Calculated properties

Au1 O2 Sb1 (P3m1)
functional: MACE-MPA-0 (machine-learned potential)
softest optical mode frequency at q = 0 (negative if unstable): 25.76 1/cm

CsRb (P4/mmm)
functional: DFT-PBE
softest optical mode frequency at q = 0 (negative if unstable): 37.17 1/cm

Au1 Fe1 O2 (C2/m)
functional: DFT-PBEsol
average nearest-neighbor distance at the 6-coordinate Fe site: 2.001 Å

cubic perovskite SrNbO$_{3}$, under uniaxial strain of +2% in the [001] direction
functional: DFT-PBEsol
calculated density: 5.808 g/cm3
mean NN distance: 2.173 Å
shortest Nb–neighbor distance in the first coordination shell: 1.998 Å
maximum first-shell bond length around niobium: 2.047 Å
strain averaged over the two transverse directions: -0.432 %

Mg1 O2 Zn1 (P3m1), P3m1 atomic arrangement with 17% mixed pairs
functional: PBE+D3
remark: doubtful: it includes the strain energy of another functional's geometry
ΔE$_{f}$: -2.1 eV atom⁻¹

Hf1 O6 Pb1 Sr2 (Fm$\bar{3}$m)
functional: SevenNet-0 (machine-learned potential)
softest optical mode frequency at q = 0 (negative if unstable): -175.5 1/cm

Cd1 N2 Si1 (R3m)
functional: DFT-r2SCAN
atomic volume: 12 Å^3/atom

corundum-type Mg$_{4}$Ta$_{2}$O$_{9}$
functional: DFT-PBEsol
remark: without LO-TO splitting
ω$_{max}$(Γ): 804 1/cm
observed: highest zone-centre phonon 823 cm⁻¹ (powder, 84 K, Raman scattering)